Calculated properties

According to PET-OMat-S (machine-learned potential), NbSi4C5 (R3m) has an elastic stiffness constant C44 of 46.60 GPa, an isotropic Poisson ratio (VRH) of 0.287, a polycrystalline longitudinal elastic wave velocity vl of 9.151 km/s, a polycrystalline transverse sound velocity of 4.998 km/s and a Debye temperature (elastic) of 740.3 K.

In experiments on InAs (F-43m), the Poisson's ratio is 0.282 (isotropic average of measured elastic constants), the Knoop hardness is 390 kgf/mm², the longitudinal speed of sound is 4.35 km/s and the transverse speed of sound is 2.35 km/s. In experiments on InAs (sphalerite, F-43m), the Debye temperature is 249 K. At the PET-OMAD-S (machine-learned potential) level, wurtzite InAs (P6_3mc, No. 186) shows an elastic stiffness constant C44 of 21.41 GPa, an isotropic Poisson ratio (VRH) of 0.299, a Vickers hardness (empirical model) of 3.669 GPa, a polycrystalline longitudinal elastic wave velocity vl of 3.900 km/s, a polycrystalline transverse sound velocity of 2.088 km/s and a Debye temperature (elastic) of 227.9 K.

According to SevenNet-l3i5 (machine-learned potential), In4P2AsN (R3m, No. 160) has an elastic stiffness constant C44 of 25.26 GPa, an isotropic Poisson ratio (VRH) of 0.303, a Vickers hardness (empirical model) of 4.157 GPa, a polycrystalline longitudinal elastic wave velocity vl of 4.318 km/s, a polycrystalline transverse sound velocity of 2.295 km/s and a Debye temperature (elastic) of 263.9 K.

At the PBEsol level, GaAl2B3As6 (P3m1) shows an elastic stiffness constant C44 of 44.60 GPa, an isotropic Poisson ratio (VRH) of 0.240, a Vickers hardness (empirical model) of 8.598 GPa, a polycrystalline longitudinal elastic wave velocity vl of 5.974 km/s, a polycrystalline transverse sound velocity of 3.492 km/s and a Debye temperature (elastic) of 440.4 K.

At the PBEsol level, Ba2GaSbO6 (P4/mmm, No. 123) shows an elastic stiffness constant C44 of 102.8 GPa, an isotropic Poisson ratio (VRH) of 0.227, a polycrystalline longitudinal elastic wave velocity vl of 6.181 km/s, a polycrystalline transverse sound velocity of 3.674 km/s and a Debye temperature (elastic) of 513.0 K.

Experimentally, Ag (Fm-3m) has a C44 of 45.4 GPa (cubic, 298 K). According to SCAN, Ag has an elastic stiffness constant C44 of 45.22 GPa.

Experiment gives Ir (Fm-3m) a C44 of 256 GPa (fcc, 298 K), a Poisson's ratio of 0.26 (fcc, 293 K), a longitudinal speed of sound of 5380 m/s (fcc, 293 K), a transverse speed of sound of 3.042 km/s (polycrystal, 293 K) and a Debye temperature of 420 K (low-temperature value). According to TPSS, Ir has an elastic stiffness constant C44 of 275.8 GPa, an isotropic Poisson ratio (VRH) of 0.237, a polycrystalline longitudinal elastic wave velocity vl of 5.538 km/s, a polycrystalline transverse sound velocity of 3.253 km/s and a Debye temperature (elastic) of 441.8 K.

At the MACE-MPA-0 (machine-learned potential) level, Na2TeO (P31m, No. 157) shows an elastic stiffness constant C44 of 4.21 GPa.